Calculated properties

As measured, Ta2C (P-3m1) has a volume of 13.77 Å³/atom (293 K, diffraction). We ran r2SCAN on α-ditantalum carbide in P-3m1 and found that its average volume per atom is 13.8 Å^3/atom.